DFT results

monoclinic MnFe2Ni3 in P2/m, monoclinic, under biaxial strain of -2.25% in the (001) plane / AM05 / density of states within about 0.2 eV of the Fermi level: 1.034 states/eV per atom / spin polarisation near the Fermi level: 26.85 % / largest spin moment on one atom: 2.332 μB
tetragonal PtPd2 in I4/mmm, tetragonal, lattice parameters set to PtNi2 values / DFT-PBEsol / density of states within about 0.2 eV of the Fermi level: 1.443 states/eV per atom / mean Fermi velocity: 4.038 10⁵ m/s
tetragonal IrCoAl2 in P4/mmm, tetragonal / DFT-PBEsol / density of states within about 0.2 eV of the Fermi level: 0.303 states/eV per atom / mean Fermi velocity: 4.103 10⁵ m/s / spin polarisation near the Fermi level: 17.93 % / largest spin moment on one atom: 0.268 μB
rhombohedral Ni3SnPbS2 in R-3m, rhombohedral / PBE+rVV10L / density of states within about 0.2 eV of the Fermi level: 0.525 states/eV per atom
tetragonal titanium(I) fluoride (TiF) in P4_2/mmc, tetragonal, under 10 GPa pressure / DFT-r2SCAN / density of states within about 0.2 eV of the Fermi level: 0.898 states/eV per atom
Ti4CN3 in Pm-3m, at 10 GPa / DFT-PBE / density of states within about 0.2 eV of the Fermi level: 0.352 states/eV per atom
PdPtGeSi in Pm / DFT-PBE / density of states within about 0.2 eV of the Fermi level: 0.256 states/eV per atom
hcp elemental ruthenium, under 8 GPa pressure / DFT-PBEsol / density of states within about 0.2 eV of the Fermi level: 0.740 states/eV per atom / mean Fermi velocity: 7.204 10⁵ m/s
rhombohedral NiPt in R-3m, rhombohedral, lattice parameters set to IrPt values / DFT-PBE / density of states within about 0.2 eV of the Fermi level: 1.583 states/eV per atom / mean Fermi velocity: 3.113 10⁵ m/s / spin polarisation near the Fermi level: -71.41 % / largest spin moment on one atom: 0.849 μB [measured: unstrained Ni0.5Pt0.5 (alloy, Fm-3m): ordered moment 0.28 μB (for Ni, magnetic diffuse neutron scattering)]
layered perovskite Sr2MoO4, under 6 GPa pressure / LAK / density of states within about 0.2 eV of the Fermi level: 0.309 states/eV per atom
hexagonal WReS2Se2 in P-6m2, hexagonal / DFT (LDA) / density of states within about 0.2 eV of the Fermi level: 0.369 states/eV per atom
tetragonal Pb2RuTaO6 in P4/mmm, tetragonal, [001] axis strained uniaxially by +1% / DFT-PBEsol / density of states within about 0.2 eV of the Fermi level: 0.304 states/eV per atom / spin polarisation near the Fermi level: -38.22 % / largest spin moment on one atom: 0.708 μB / energy relative to the unstrained cell: 1.160 meV/atom / uniaxial stress, positive in tension: 3.108 GPa
CaCu5-type ThCo5 / DFT-r2SCAN / density of states within about 0.2 eV of the Fermi level: 1.089 states/eV per atom / spin polarisation near the Fermi level: -77.40 % / largest spin moment on one atom: 1.706 μB [measured: ordered moment 1.16 μB (for Co, magnetization)]
rhombohedral TaNb2VN4 in R3m, rhombohedral / revPBE / density of states within about 0.2 eV of the Fermi level: 0.619 states/eV per atom
hexagonal Sc2MoN2O2 in P-6m2, hexagonal, under 2.5 GPa pressure / DFT-PBE / density of states within about 0.2 eV of the Fermi level: 0.271 states/eV per atom / largest spin moment on one atom: 0.589 μB
trigonal CdHgAsCl in P3m1, trigonal, under 0.5 GPa pressure / DFT (LDA) / density of states within about 0.2 eV of the Fermi level: 0.179 states/eV per atom
Pt2GeSi in P21/m / DFT (LDA) / density of states within about 0.2 eV of the Fermi level: 0.250 states/eV per atom
β′-AuZn / PW91 / density of states within about 0.2 eV of the Fermi level: 0.230 states/eV per atom / mean Fermi velocity: 14.95 10⁵ m/s
cubic perovskite monostrontium ruthenate / DFT-PBE / density of states within about 0.2 eV of the Fermi level: 0.543 states/eV per atom / spin polarisation near the Fermi level: 4.91 % / largest spin moment on one atom: 0.916 μB [measured: SrRuO3 (Pnma): ordered moment 1.4 μB (for Ru, neutron powder diffraction)]
MnP-type NiSi in Pnma, -1.5% biaxial strain in the (100) plane, other dimensions held / DFT-PBE / density of states within about 0.2 eV of the Fermi level: 0.281 states/eV per atom / energy relative to the unstrained cell: 6.882 meV/atom / mean in-plane stress, positive in tension: -6.102 GPa
NiAs-type SnCu in P6_3/mmc, hexagonal, under uniaxial strain of -4.5% in the [0001] direction, other dimensions fixed / DFT-PBE / density of states within about 0.2 eV of the Fermi level: 0.303 states/eV per atom / mean Fermi velocity: 11.86 10⁵ m/s
rhombohedral AgFeAsCl in R3m, rhombohedral / DFT-PBEsol (remark: not the ground state) / density of states within about 0.2 eV of the Fermi level: 0.554 states/eV per atom / mean Fermi velocity: 2.036 10⁵ m/s / spin polarisation near the Fermi level: -75.91 % / largest spin moment on one atom: 1.241 μB
orthorhombic Ca2AgGa in Amm2, orthorhombic / DFT-PBE / density of states within about 0.2 eV of the Fermi level: 0.803 states/eV per atom / mean Fermi velocity: 4.231 10⁵ m/s
tetragonal CoRu in P4/nmm, tetragonal / DFT-r2SCAN / density of states within about 0.2 eV of the Fermi level: 1.099 states/eV per atom / mean Fermi velocity: 3.914 10⁵ m/s / spin polarisation near the Fermi level: -27.18 % / largest spin moment on one atom: 1.884 μB